Simulation summary

vdW-DF2 gives stannite-type Ag2ZnSnS4 (under an applied pressure of 6 GPa) (remark: doubtful: the gap is so narrow that the bands may be crossed or inverted) a calculated electronic band gap of 0.13 eV.

N12 predicts that SrAu2BiF8 (P-1) has a calculated electronic band gap of 0.00 eV.

HSE06+D3 gives FeO4 (#121) (remark: doubtful: two programs disagree under rev-vdW-DF2) a calculated electronic band gap of 1.98 eV.

optB88-vdW predicts that MnB2GeO6 (#148) (NM calculation) (remark: doubtful: it includes the strain energy of another functional's geometry) has a ΔE vs. FM start of 2039 meV per Mn atom.

MACE-MPA-0 (machine-learned potential) gives MnFe4Ni3 (#25) (remark: without LO-TO splitting) an ω_max(Γ) of 252 cm-1.

DFT-r2SCAN predicts that MnCoPd2Cu8 (#107) (at the lattice parameters of MnCoPd2Ni8) has a DOS within ~0.4 eV of E_F of 0.400 states/eV per atom, a spin polarization around the Fermi energy of -25.33 % and a maximum local spin moment of 3.767 Bohr magnetons.

DFT-HSE06 predicts that WOCl2 (#12) (under an applied pressure of 3 GPa) has a calculated electronic band gap of 0.00 eV.

MACE-MPA-0+D3(BJ) (machine-learned potential) gives CH3SiNO (Pnma) (at 4 GPa) (remark: without LO-TO splitting) an ω_max(Γ) of 2440 cm-1.

OFR2 gives CoPtNi4 (#12) (remark: doubtful: it includes the strain energy of another functional's geometry) a heat of formation of -0.05 eV atom⁻¹.

DFT-HSE06 predicts that Cr2MoNb2N5 (P1) (remark: doubtful) has a calculated electronic band gap of 0.00 eV.

When Fe3Si (Fm-3m) is measured, the volume is 11.24 Å³/atom (diffraction). TM predicts that D03 Fe3Si has an atomic volume of 10.7 Å^3/atom.

DFT-r2SCAN predicts that BaPtPb (#198) (at the lattice parameters of BaPtGe) (remark: doubtful: the average over energy may be far from the value at the Fermi level itself, and can even change the other way) has a DOS within ~0.4 eV of E_F of 0.314 states/eV per atom.

DFT-HSE06 gives NaGaCl3Br (P1) a calculated electronic band gap of 5.25 eV.

DFT-PBEsol predicts that SnGe3Si6 (#44) (shear strain of +1.5% between the [001] and [010] directions) has a calculated electronic band gap of 0.00 eV.

CAM-B3LYP gives Sr3MgZr4O12 (#111) a calculated electronic band gap of 8.60 eV.

DD-RSH-CAM predicts that C10H16N2S2 (#2) (under an applied pressure of 1 GPa) has a calculated electronic band gap of 4.76 eV.